Simulation summary

Ni$_2$AuCu (space group I$\bar{4}$m2, No. 119), neutral vacant Ni site ($\mathrm{Va_{Ni}}$) (site 1 of 2), cell size N$_{atoms}$ = 32 by r²SCAN -> average nearest-neighbor outward relaxation at the defect site -0.002 Å, maximum atomic displacement in the host lattice 0.076 Å
LaYSeS (space group R3m), neutral Se vacancy, 28-atom cell, from the pure elements by PET-OMat-S (machine-learned potential) -> formation energy 4.2 eV
(11$\bar{2}$0)-oriented Zr$_4$Sb$_2$AsP surface (space group P$\bar{3}$m1, No. 164), thickness t = 5.7 Å by GGA-PBEsol -> workfunction 4.1 eV
Sr$_3$EuMg$_4$Bi$_8$ (space group Amm2, No. 38) by GGA-PBEsol -> volume 30 Å³ per atom
LaYAl$_2$ (space group P4/mmm, No. 123), Al-site Pb ($\mathrm{Pb_{Al}}$), sublattice concentration 1/16 by r²SCAN+SOC -> near-Fermi-level density of states (DOS, window half-width ≈ 0.4 eV) 0.474 states/eV per atom
YNi$_2$GeP (space group I4mm, No. 107), Ge-site As ($\mathrm{As_{Ge}}$), sublattice concentration 1/5 by r²SCAN -> cell parameter a 3.932 Å, c-axis length 9.625 Å, average of the 5 shortest interatomic distances from the doping site 2.385 Å, relative change in volume per atom -0.004 %
Ga2AlN3 (space group C2221), (110) surface, 4.2 Å film by DFT-LDA (remark: doubtful: it includes the strain energy of another functional's geometry) -> γ$_{surf}$ 3.7 J m-2
(1 0 0)-oriented ZrMnPt$_2$ surface (space group I$\bar{4}$m2, No. 119), thickness t = 3.9 Å by PET-OMat-S (machine-learned potential) -> γ$_{surf}$ 1.7 J m-2
IrRhPd (space group P$\bar{3}$m1, No. 164) by HSE -> near-Fermi-level density of states (DOS, window half-width ≈ 0.2 eV) 0.945 states/eV per atom
(1 0 0)-oriented CaPdGa$_2$Ge surface (space group I4mm, No. 107), thickness t = 6.2 Å by HSE -> near-Fermi-level density of states (DOS, window half-width ≈ 0.2 eV) 0.375 states/eV per atom
(11$\bar{2}$0)-oriented Mn$_3$N surface (space group P$\bar{6}$m2, No. 187), thickness t = 5.1 Å by GGA-PBEsol (remark: doubtful) -> magnetic moment per atom 0.3 μ_B/atom
MgIr2Zn6 (space group R-3m) by r²SCAN -> near-Fermi-level density of states (DOS, window half-width ≈ 0.2 eV) 0.262 states/eV per atom
Pb$_4$F$_7$I (space group Cmcm, No. 63), neutral vacant Pb site ($\mathrm{Va_{Pb}}$) (4-fold site), cell size N$_{atoms}$ = 24 by WC (remark: doubtful: the moment doesn't fit the electron count, so bands are partly filled on this k-mesh) -> total spin moment m$_s$ of the cell 1.152 Bohr magnetons, maximum site-projected spin moment 0.227 Bohr magnetons
GeSi2 (space group P-4m2), neutral Ge-on-Si antisite (site 4 of 5), 48-atom cell by r²SCAN -> average nearest-neighbor outward relaxation at the defect site 0.032 Å, maximum atomic displacement in the host lattice 0.032 Å
germania (GeO$_2$) (space group Pna2$_1$, No. 33), (0 1 0) surface, thickness t = 7.2 Å by HSEsol -> calculated energy band gap 4.1 eV [lab value: bulk GeO2 (rutile, P42/mnm): band gap = 4.68 eV (10 K, optical absorption)]
(3 1 1)-oriented L12 CrPt$_3$ surface (space group Pm$\bar{3}$m, No. 221), thickness t = 5.8 Å by HISS -> workfunction 4.9 eV
TaSnSSe$_3$ (space group Pm, No. 6), 2D form, 4 layers thick by optPBE-vdW -> calculated energy band gap 0.0 eV
Sr$_2$Bi$_2$O$_5$ (space group P2$_1$/m, No. 11), Bi-site Mg ($\mathrm{Mg_{Bi}}$) (site 1 of 2), sublattice concentration 1/8 by DD-RSH-CAM -> calculated energy separation between the highest filled and lowest empty states 2.183 eV, total spin moment m$_s$ of the cell 1 Bohr magnetons, maximum site-projected spin moment 0.509 Bohr magnetons
NbPt9Ga2 (space group P4/mmm), Ge substituting for Ga, 1 in 4 by GGA-PBEsol -> near-Fermi-level density of states (DOS, window half-width ≈ 0.4 eV) 0.413 states/eV per atom
CaLaInSn (space group F$\bar{4}$3m, No. 216) by r²SCAN -> cell parameter a 7.811 Å
elpasolite Rb$_2$NaCuF$_6$, Cu-site Cd ($\mathrm{Cd_{Cu}}$), sublattice concentration 1/4 by GGA-PBEsol (remark: doubtful: the moment doesn't fit the electron count, so bands are partly filled on this k-mesh) -> total spin moment m$_s$ of the cell 5.761 Bohr magnetons, maximum site-projected spin moment 0.999 Bohr magnetons
Hf$_2$V$_3$Rh (space group R$\bar{3}$m, No. 166) by MVS (remark: doubtful: the average over energy may be far from the value at the Fermi level itself, and can even change the other way) -> near-Fermi-level density of states (DOS, window half-width ≈ 0.4 eV) 0.735 states/eV per atom
PtSbS (space group P213), Te substituting for S, 1 in 8 by BEEF-vdW -> near-Fermi-level density of states (DOS, window half-width ≈ 0.4 eV) 0.424 states/eV per atom
alpha-K$_3$NiO$_2$, neutral vacant O site ($\mathrm{Va_{O}}$), cell size N$_{atoms}$ = 24 by r²SCAN -> total spin moment m$_s$ of the cell 4 Bohr magnetons, maximum site-projected spin moment 0.843 Bohr magnetons
La$_2$ScZn$_3$Ga$_4$ (space group C222, No. 21) by DFT-LDA -> near-Fermi-level density of states (DOS, window half-width ≈ 0.4 eV) 0.455 states/eV per atom
(0 0 1)-oriented RuAl$_{12}$ surface (space group Im$\bar{3}$, No. 204), thickness t = 11.2 Å by GGA-PBEsol -> near-Fermi-level density of states (DOS, window half-width ≈ 0.2 eV) 0.375 states/eV per atom
Cu3In2 (space group P-3m1) by SevenNet-0 (machine-learned potential) -> Voigt–Reuss–Hill shear modulus 13.21 GPa, isotropic Young's modulus in the Voigt–Reuss–Hill (VRH) scheme 37.64 GPa, second-order elastic constant C$_{11}$ 111.7 GPa, second-order elastic constant C$_{12}$ 84.86 GPa, second-order elastic constant C$_{13}$ 63.31 GPa, second-order elastic constant C$_{33}$ 110.1 GPa
Ba$_3$In$_2$O$_6$ (space group I4/mmm, No. 139), Ba-site Cs ($\mathrm{Cs_{Ba}}$) (22-fold site), sublattice concentration 1/9 by HSE -> calculated widest gap in the density of states around E$_F$ 1.773 eV, calculated energy separation between the highest filled and lowest empty states 0.000 eV, total spin moment m$_s$ of the cell 1 Bohr magnetons, maximum site-projected spin moment 0.375 Bohr magnetons [lab value: undoped Ba3In2O6 (tetragonal, I4/mmm): band gap = 2.8 eV (powder)]
Cs$_2$PbGeBr$_6$ (space group I4/mmm, No. 139) by r²SCAN+rVV10 -> calculated widest gap in the density of states around E$_F$ 1.402 eV, calculated energy separation between the highest filled and lowest empty states 1.402 eV
(1 0 0)-oriented YNiZnSi$_2$ surface (space group I$\bar{4}$m2, No. 119), thickness t = 7.8 Å by r²SCAN-L (remark: doubtful: it includes the strain energy of another functional's geometry) -> γ$_{surf}$ 1.5 J m-2
InGaBP3 (space group Cm), neutral In vacancy, 36-atom cell, from the pure elements by MACE-MPA-0 (machine-learned potential) -> formation energy 1.2 eV
MgIn$_2$S$_2$Te$_2$ (space group C2, No. 5) by HSE -> volume 31 Å³ per atom